First-principles data

| formula | space group | case | theory | remark | result | measured |
|---|---|---|---|---|---|---|
| CsFeMo2O8 | P-3m1 | - | r2SCAN+U | - | formation energy of a surface O vacancy 3.25 eV | - |
| FeCd<sub>16</sub>Si<sub>15</sub>N<sub>32</sub> | P1 | - | DFT (r2SCAN) | - | bulk modulus 186 GPa | - |
| InPbO<sub>2</sub> | R-3m | - | DFT (LDA) | - | cell volume per atom 16.1 Å³ per atom | - |
| Tc<sub>2</sub>P<sub>3</sub> | C2/m | - | DFT (r2SCAN) | - | net spin moment 0.00 μB per atom | - |
| Cu<sub>2</sub>LiS<sub>2</sub> | P-3m1 | - | DFT (r2SCAN) | - | net spin moment 0.00 μB per atom | - |
| IrTe<sub>7</sub>Se<sub>32</sub> | P1 | - | hybrid DFT (HSE06) | - | calculated VBM–CBM gap 0.43 eV | - |
| In<sub>2</sub>Pd<sub>3</sub>Sr (30-31) surface | P6/mmm | - | r2SCAN+rVV10 | - | vacuum work function 3.80 eV | - |
| ordered HgGeAs0.5P1.5 | C2 | interstitial H | a hydrogen-like model (on r2SCAN's band mass) | a hydrogen-like estimate | donor transition level below the conduction band minimum 0.00 eV; energy separation between the deepest defect level and the nearest band edge 0.00 eV | - |
| Ag2SeO4 | Fddd | - | r2SCAN+rVV10 | - | E<sub>form</sub> -0.57 eV per atom | formation enthalpy = -420.5 kJ/mol, or -0.6226 eV/atom (298 K) |
| Cd<sub>3</sub>Tb | P6<sub>3</sub>/mmc | - | DFT (r2SCAN) | - | cell volume per atom 23.2 Å³ per atom | volume = 23.12 Å³/atom (diffraction) |
| Pd<sub>5</sub>B | P2<sub>1</sub>/c | - | DFT-PBEsol | - | net spin moment 0.00 μB per atom | - |
| Sc2FeGa8 | P4/mmm | (112) surface | DFT (r2SCAN) | - | γ<sub>surf</sub> 1.08 J/m² | - |
| AsTeSe | C2/m | - | hybrid DFT (HSE06) | - | calculated VBM–CBM gap 0.43 eV | - |
| Fe<sub>4</sub>GdB (10-10) surface | P6/mmm | - | RPBE | - | E<sub>ads</sub>(H) from RPBE -0.771 eV | - |
| CuAg<sub>2</sub>PS<sub>4</sub> (101) surface | I-4 | - | DFT (r2SCAN) | - | γ<sub>surf</sub> 0.31 J/m² | - |
| CsHf<sub>2</sub>As<sub>3</sub>O<sub>12</sub> | R-3c | - | r2SCAN+rVV10 | - | shear modulus G 43 GPa; elastic modulus (E) 112 GPa | - |
| thortveitite-type indium germanate | C2/m | - | evGW0 | - | calculated VBM–CBM gap 4.80 eV | band gap = 4.43 eV |
| MoPtNbS<sub>7</sub> (40-1) surface | C2/m | - | r2SCAN+D4 | - | γ<sub>surf</sub> 0.24 J/m² | - |
| V<sub>6</sub>Fe<sub>4</sub>Mg<sub>3</sub>O<sub>24</sub> | P-1 | - | DFT (r2SCAN) | - | cell volume per atom 12.4 Å³ per atom | - |
| ZnBeSi<sub>2</sub>As<sub>4</sub> (102) surface | I-4 | - | r2SCAN+rVV10 | - | γ<sub>surf</sub> 1.06 J/m² | - |
| FeO | C2/c | - | r2SCANh | - | calculated direct band gap 1.81 eV; density 5.95 g/cc | FeO (wuestite, Fm-3m): density = 6 g/cm³ |
| MnGeB<sub>2</sub>O<sub>6</sub> | R-3 | - | r2SCAN+U | - | cell volume per atom 9.2 Å³ per atom | - |
| SnBaSb<sub>2</sub> | P2<sub>1</sub>/m | - | r2SCAN+rVV10 | - | bulk modulus 36 GPa | - |
| ordered Zr<sub>0.125</sub>Ti<sub>0.875</sub>O<sub>2</sub> (011) surface | P1 | - | DFT (r2SCAN) | - | γ<sub>surf</sub> 1.08 J/m² | - |